Crystal	Symmetry	System	Functional	Remark	Result	experiment
M′-TaSmO4	-	Ti atom occupying a Ta lattice site (Ti_Ta), 1-in-4 replacement	GGA-PBEsol	-	lattice parameter a 5.137 angstrom; unit cell dimension b 5.476 angstrom; c 5.334 angstrom; average distance from the dopant site to its 6 nearest neighbors 2.006 angstrom; relative change in mean atomic volume -2.036 %	-
CaAuP	P63/mmc	(11-20) surface, 8.5 Å film	mBEEF	-	IP 4.38 eV	-
ZnMoO4 (zinc molybdenum oxide)	C2/c	-	GGA-PBEsol	-	effective mass of electrons 1.67 m0	-
Au4In3Sb3 (gold indium antimonide)	P3m1	(11-20) surface plane, thickness t = 9.1 Å	r²SCAN	-	E_vac − EF 4.39 eV	-
Ta4Hf2SiGe3	Amm2	-	GGA-PBEsol	-	bulk modulus 189 GPa	-
BaLaFeO4 (barium lanthanum iron oxide)	I4mm	neutral La monovacancy (V_La), calculated in a cell of 35 atoms	GGA-PBEsol	-	electronic density of states near the Fermi level (within about 0.4 eV) 0.352 states/eV per atom; spin polarization P close to the Fermi level -44.07 %; net spin magnetization integrated over the cell 18.8 Bohr magnetons; largest atomic spin magnetic moment 2.999 Bohr magnetons	-
SrMnF5 (strontium manganese fluoride)	C2/c	Cd atom occupying a Mn lattice site (Cd_Mn), 1-in-4 replacement	AK13	not the ground state	net spin magnetization integrated over the cell 11 Bohr magnetons; largest atomic spin magnetic moment 3.560 Bohr magnetons	-
Mo4S7Te	Cm	neutral native Te interstitial (Te_i), calculated in a cell of 24 atoms	rVV10	doubtful: the cells may differ in a second way, such as a distortion that only some of them made, so their differences needn't come from the stated change	computed energy gap between occupied and unoccupied states 0.000 eV	-
YBiV2O8 (yttrium bismuth vanadium oxide)	I-4m2	-	r2SCAN+rVV10	-	volume per atom 13.7 Å3/atom	-
BaZn2Sb2 (barium zinc antimonide)	P4/nmm	(1 0 0) surface plane, thickness t = 12.6 Å	GGA-PBEsol	-	E_vac − EF 3.73 eV	-
La3Ru	Pnma	-	r²SCAN	-	lattice parameter a 7.259 angstrom; unit cell dimension b 10.05 angstrom; c 6.837 angstrom	-
Ca4Zn3Sn	R-3m	Ga substituting for Zn (8-fold site), 1 in 12	r²SCAN	-	electronic density of states near the Fermi level (within about 0.4 eV) 0.522 states/eV per atom	-
La2Pd2Te (lanthanum palladium telluride)	P4/mbm	(1 0 0) surface plane, thickness t = 7.8 Å	r²SCAN	doubtful: it includes the strain energy of another functional's geometry	surface energy γ 1.01 J m-2	-
Sc3NiC4	Immm	-	r²SCAN	-	lattice parameter a 3.447 angstrom; unit cell dimension b 4.352 angstrom; c 11.84 angstrom	a = 3.411, b = 4.391, c = 11.923 Å (single crystal, single-crystal X-ray diffraction, on the paper's own axes)
intermetallic MgZrCo2(1 1 0) surface	Fm-3m	thickness t = 6.5 Å	HSE	-	computed E_gap 0.00 eV	-
intermetallic BaAuGa	P2_13	-	optB88-vdW	-	electronic density of states near the Fermi level (within about 0.4 eV) 0.408 states/eV per atom	-
SrLa2RuO6 (strontium lanthanum ruthenium oxide)	R-3	-	r2SCAN+rVV10	-	largest atomic spin magnetic moment 1.339 Bohr magnetons	-
Zr3Co2Cu3	P-62m	(10-10) surface, 11.3 Å film	DFT-LDA	-	electronic density of states near the Fermi level (within about 0.2 eV) 0.813 states/eV per atom	-
WTa2CN2	P1	S atom occupying a N lattice site (S_N) (site 2 of 2), 1-in-12 replacement	mBEEF	doubtful: it includes the strain energy of another functional's geometry	energy of substitution 3.37 eV	-
Au3Sb2	R-3m	Ga substituting for Sb, 1 in 14	r²SCAN	-	lattice parameter a 4.001 angstrom; c 24.03 angstrom; average distance from the dopant site to its 6 nearest neighbors 2.701 angstrom; relative change in mean atomic volume -1.048 %	-
intermetallic BaSr2Ca3	P4/mmm	-	GGA-PBEsol	-	volume per atom 46.9 Å3/atom	-
La5Co2Te	Fmmm	I substituting for Te, 1 in 4	DFT-LDA	doubtful: it includes the strain energy of another functional's geometry	energy of substitution 0.57 eV	-
SnGe3 (tin germanide)	Imm2	-	GGA-PBEsol	-	formation energy per atom 0.07 eV/atom	-
In3Al2Sb5 (indium aluminum antimonide)	I-4m2	(1 0 0) surface plane, thickness t = 9.0 Å	r2SCAN+D3(BJ)	-	surface energy γ 0.62 J m-2	-